formula	space group	system	method	remark	result	experiment
trigonal W2Mo2S7Te	P3m1	-	GFN1-xTB (tight binding)	doubtful: it relaxed to a cell whose proportions differ from the given one's by over 8%	calculated widest band gap in the vicinity of the Fermi level 0.551 eV; calculated energy gap between occupied and unoccupied states 0.551 eV	-
rhombohedral Ge3Si7	R3m	P(Ge) defect (site 2 of 3), substitution level 1/9	GFN1-xTB (tight binding)	-	calculated widest band gap in the vicinity of the Fermi level 0.379 eV; calculated energy gap between occupied and unoccupied states 0.000 eV	Si0.7Ge0.3 (alloy, amorphous): optical gap = 1.5 eV (film, hydrogenated (a-SiGe:H), Tauc plot)
monoclinic As2Se3 (arsenic(III) selenide)	C2/m	neutral V(Se) defect (site 1 of 3), 30 atoms/cell	HSE06@PBE	-	calculated widest band gap in the vicinity of the Fermi level 1.022 eV; calculated energy gap between occupied and unoccupied states 1.022 eV	undoped As2Se3 (amorphous): optical gap = 1.76 eV (Tauc plot)
monoclinic Li4Co3OF8	Cm	-	HSE03	-	calculated widest band gap in the vicinity of the Fermi level 3.487 eV; calculated energy gap between occupied and unoccupied states 3.487 eV; maximum local spin moment 2.662 μ_B	-
trigonal In2PAs	P3m1	-	HSE06@PBE	-	calculated widest band gap in the vicinity of the Fermi level 0.876 eV; calculated energy gap between occupied and unoccupied states 0.876 eV	-
rhombohedral NaBiTi2O6 (NBT)	R3	-	HSEsol	-	calculated widest band gap in the vicinity of the Fermi level 3.994 eV; calculated energy gap between occupied and unoccupied states 3.994 eV	Bi0.5Na0.5TiO3 (rhombohedral perovskite, R3c): band gap = 3.3 eV
tetragonal PbGeC2	P-4m2	neutral V(C) defect, 32 atoms/cell	DFT (r2SCAN)	-	calculated widest band gap in the vicinity of the Fermi level 0.348 eV; calculated energy gap between occupied and unoccupied states 0.000 eV	-
TlBiS2	R-3m	-	SCAN	-	calculated widest band gap in the vicinity of the Fermi level 0.422 eV; calculated energy gap between occupied and unoccupied states 0.422 eV	band gap = 0.4 eV
rhombohedral ScIn2AlO6	R3	-	hybrid DFT (HSE06)	-	calculated widest band gap in the vicinity of the Fermi level 4.513 eV; calculated energy gap between occupied and unoccupied states 4.513 eV	-
rhombohedral NaLiTaNbO6	R3	-	HSEsol	-	calculated widest band gap in the vicinity of the Fermi level 5.748 eV; calculated energy gap between occupied and unoccupied states 5.748 eV	-
Mo4S3Se4Te	Pm	neutral S vacancy (site 3 of 3), 24-atom cell	GFN1-xTB (tight binding)	-	calculated widest band gap in the vicinity of the Fermi level 0.560 eV; calculated energy gap between occupied and unoccupied states 0.560 eV	-
WMoS4	-	In(Mo) defect in a sheet, doped with 16.7% indium, biaxially strained in-plane by +1%	DFT (PBEsol)	-	calculated widest band gap in the vicinity of the Fermi level 0.783 eV; calculated energy gap between occupied and unoccupied states 0.054 eV	-